DFT results

With HSE, we obtain for LaPt$_{2}$Y [Amm2] a ΔE$_{f}$ of -1.33 eV atom⁻¹.
Calculations on C [Fd-3m] (-1.5% biaxial strain in the (110) plane) with LCBOP (force field) yield a volume per atom of 5.5 Å³/atom. In the lab, unstrained C (Fd-3m) shows a volume of 5.67 Å³/atom (313 K, diffraction).
With LAK, we obtain for CSbTa$_{2}$ [P6$_{3}$/mmc] (remark: doubtful: it includes the strain energy of another functional's geometry) a ΔE$_{f}$ of -0.24 eV atom⁻¹.
With DFT-LDA, we obtain for HfN$_{2}$Ti [Pmma] a density of states within about 0.2 eV of the Fermi energy of 0.338 states/eV per atom.
With GGA-PBEsol, we obtain for GaInTe$_{5}$ [I$\bar{4}$] (remark: doubtful) an electron band mass of 0.17 m_e.
With r²SCAN, we obtain for Li6SbAs [P4/nmm] (2 + 2 superlattice) a ΔE$_{f}$ of -0.78 eV atom⁻¹.
With r²SCAN, we obtain for As$_{2}$CdP$_{2}$Sn$_{2}$Zn [C2] (+3% uniaxial strain along [001]) a strain energy of 4.144 meV/atom and an axial stress under uniaxial loading (tensile positive) of 1.805 GPa.
Calculations on TiZnZr [I4mm] (on the lattice of ZrTiAg) with PET-OMat-S (machine-learned potential) yield a lowest optical phonon frequency at Γ (imaginary shown as negative) of 134.6 cm⁻¹.
With GGA-PBEsol, we obtain for Al$_{3}$CoIr$_{2}$ [P$\bar{3}$m1] a basal-plane resistivity scaling figure of merit (ρ$_{0λ}$) of 19.11 10⁻¹⁶ Ω m², a bulk resistivity × MFP, c direction of 19.79 10⁻¹⁶ Ω m², a ν$_{VRH}$ of 0.299, a longitudinal sound velocity v$_{l}$ (polycrystalline) of 5.686 km/s, a polycrystalline transverse sound velocity of 3.042 km/s and an elastic Debye temperature θ$_{D}$ of 432.8 K.
Calculations on P$_{2}$Se [P2$_{1}$/m] (+1.5% biaxial strain in the (001) plane, other dimensions held) with revM11 yield a calculated direct band gap of 4.493 eV.
Calculations on MoNb$_{2}$W [Fm$\bar{3}$m] with HSE yield an elastic stiffness constant C$_{44}$ of 46.91 GPa, a ν$_{VRH}$ of 0.371, a longitudinal sound velocity v$_{l}$ (polycrystalline) of 5.381 km/s, a polycrystalline transverse sound velocity of 2.437 km/s and an elastic Debye temperature θ$_{D}$ of 321.2 K.
Calculations on gamma-silicon nitride (+2.4% uniaxial strain along [001], other dimensions held) with LAK yield a calculated E$_{g}$ of 4.18 eV. Measurements on unstrained Si3N4 (cubic spinel, Fd-3m) find a band gap of 4.8 eV (powder, soft X-ray absorption and emission spectroscopy).